PBEsol predicts that Ca2MnO3 (Immm, No. 71) (+3.6% strain along [010], no Poisson relaxation) (remark: doubtful) has a hole mass (harmonic mean over directions) of 5.387 m_e. r2SCAN-L predicts that RbK2Yb3S6 (C2/m, No. 12) (remark: 4f levels left out) has a theoretical smallest direct gap of 3.080 eV. PBEsol predicts that MnIrCoSn (F-43m) has a formation energy of -0.13 eV per atom. MS1 gives CeCu2Pb2 (I4/mmm, No. 139) (remark: doubtful: the cells may be in different spin or electronic states, so their differences needn't come from the stated change) a density of states within about 0.2 eV of the Fermi level of 0.494 states/eV per atom. PBEsol gives Mg2V2O7 (P-1) (-1% uniaxial strain along [010]) a volume of 12.0 Å³ per atom. Experiment gives unstrained Mg2V2O7 (P-1) a volume of 12.13 Å³/atom (diffraction). r2SCAN+rVV10 gives Nb2Co4Al3 (P-3m1) a density of states within about 0.2 eV of the Fermi level of 0.429 states/eV per atom, a spin polarisation near the Fermi level of 27.42 % and a largest spin moment on one atom of 1.466 μB. HSE06+D3 gives C4H6N6O3 (C2/c, No. 15) (biaxially strained by +2.4% in the (001) plane) a longest distance from O to its first shell of neighbours of 1.352 Å. HSE06 gives high tridymite (silica) (strained +2.4% in shear between [1-100] and [0001]) a mean distance to the nearest neighbour of 1.600 Å, a shortest distance from Si to its first shell of neighbours of 1.597 Å and a longest distance from Si to its first shell of neighbours of 1.606 Å. MACE-MPA-0 (machine-learned potential) gives Fe4NiAl5 (P4/mmm, No. 123) a lowest optical phonon at the zone centre (negative if imaginary) of 104.3 cm⁻¹. PBEsol predicts that Cu3In2Sn (Amm2) has a formation energy of 0.13 eV per atom. r²SCAN gives L10 TiRh (+1.5% strain applied along the [001] axis) (remark: doubtful: the average over energy may be far from the value at the Fermi level itself, and can even change the other way) a density of states within about 0.2 eV of the Fermi level of 1.147 states/eV per atom. AM05 predicts that NaBrF6 (R-3m, No. 166) (remark: doubtful) has a mean electron effective mass of 1.77 electron masses.